[PBEsol] BaAu2ZnIn [I-4m2]: formation energy from the elements = -0.5 eV per atom
[r2SCAN] Ti₃Ta₃Ge₄ [Amm2]: formation energy from the elements = -0.6 eV per atom
[r2SCAN] SrZnO₂ [Cmcm]: formation energy from the elements = -2.3 eV per atom
[PBEsol+D3] Cd₃HgS₄ [Amm2] (remark: doubtful: it includes the strain energy of another functional's geometry): formation energy from the elements = -0.6 eV per atom
[PBEsol] Ba₂Sr₂N₂FBr [P2/m]: formation energy from the elements = -1.6 eV per atom
[MS-B86bl] SnPt₃S₂Se₆ [Pm] (remark: doubtful: it includes the strain energy of another functional's geometry): formation energy from the elements = -0.3 eV per atom
[HSE06] LaY₂Ga₃N₆ [C2]: formation energy from the elements = -1.0 eV per atom
[r2SCAN] Ti₇C₃N₄ [R3̄m]: formation energy from the elements = -1.6 eV per atom
[LDA] K₂FeRuO₆ [R3m] (remark: doubtful: it includes the strain energy of another functional's geometry): formation energy from the elements = -1.8 eV per atom
[r2SCAN+rVV10] NiCu₂Sn₄ [C2/m]: formation energy from the elements = -0.1 eV per atom
[PBEsol] PtAu₃ [R3̄m]: formation energy from the elements = 0.0 eV per atom
[MS-PBEl] KAg₃ZrSe₄ [P4̄3m]: formation energy from the elements = -0.8 eV per atom
[MACE-MPA-0 (machine-learned potential)] Cs2Rb2Ag2PAs [Pm]: formation energy from the elements = -0.3 eV per atom
[PBEsol] Mg₃Y₃AuCu₂ [P6̄2m]: formation energy from the elements = -0.4 eV per atom
[MACE-MPA-0 (machine-learned potential)] Ba₂Sr₂HfTiS₈ [Amm2]: formation energy from the elements = -1.8 eV per atom
[BEEF-vdW] NiSe [P3̄m1]: formation energy from the elements = -0.2 eV per atom [measured: NiSe (phase not stated): formation enthalpy -14.7 kcal/mol (precipitated)]
[SevenNet-0 (machine-learned potential)] YPtAu₂ [I4/mmm]: formation energy from the elements = -0.8 eV per atom
[LDA] SrSiO₃ [P1̄] (remark: doubtful: it includes the strain energy of another functional's geometry): formation energy from the elements = -3.4 eV per atom [measured: SrSiO3 (C2/c): formation enthalpy -371.2 kcal/mol (single crystal, 298 K)]
[PET-OMat-S (machine-learned potential)] BaCuZn₂ [R3m]: formation energy from the elements = -0.2 eV per atom
[PBEsol+D3] CuInS₂ [Pnma] (remark: doubtful: it includes the strain energy of another functional's geometry): formation energy from the elements = -0.5 eV per atom [measured: CuInS2 (I-42d): formation enthalpy -221.7 kJ/mol]
[SevenNet-0+D3(BJ) (machine-learned potential)] HfSn4Se10 [P-3m1] (remark: doubtful: it relaxed to a cell whose proportions differ from the given one's by over 8%): formation energy from the elements = -0.6 eV per atom
[MACE-MPA-0 (machine-learned potential)] Ti2Co3Pt3 [R-3m]: formation energy from the elements = -0.6 eV per atom
[HSE06] In4Ga [P-1]: formation energy from the elements = 0.0 eV per atom
[MS2] SrMg2Sb2O8 [P-3]: formation energy from the elements = -2.1 eV per atom